Simulation summary

CO$_{2}$ [Cmce], under 0.5 GPa pressure / SCAN+rVV10 / cell volume per atom: 12.5 Å³/atom [measured: CO2 (Pa-3) at ambient pressure: volume 14.82 Å³/atom (150 K, diffraction)]
Rh$_{3}$Cu$_{2}$ [R$\bar{3}$m] / r2SCAN / cell volume per atom: 13.0 Å³/atom
tetragonal Cu$_{2}$CdGeSe$_{4}$, under uniaxial strain of -2.4% in the [110] direction / SOGGA / cell volume per atom: 22.2 Å³/atom
Ti$_{4}$AlC$_{2}$Te [P$\bar{6}$m2] / LDA / cell volume per atom: 13.9 Å³/atom
W$_{2}$CrMo [P4/mmm] / MACE-MPA-0 (machine-learned potential) / cell volume per atom: 14.9 Å³/atom
NbMoF$_{6}$ [P4/mmm] / r2SCAN / cell volume per atom: 17.4 Å³/atom
Li$_{3}$NpO$_{4}$ [Fmmm] / r2SCAN / cell volume per atom: 10.4 Å³/atom
CdHg3MgSe5 [Imm2], at 4.5 GPa / PBEsol / cell volume per atom: 26.2 Å³/atom
RuCo$_{2}$Ir$_{2}$ZnGa$_{2}$ [P4mm] / HISS / cell volume per atom: 13.3 Å³/atom
La$_{2}$Cd$_{6}$SiGe [Amm2] / PET-OMat-S (machine-learned potential) / cell volume per atom: 24.3 Å³/atom
Au6Sn5 [C2/c], +1.5% biaxial strain in the (001) plane / r2SCAN / cell volume per atom: 22.7 Å³/atom
Ba$_{3}$Sr$_{3}$Pb$_{2}$SbGe$_{3}$ [C2] / rev-vdW-DF2 / cell volume per atom: 35.9 Å³/atom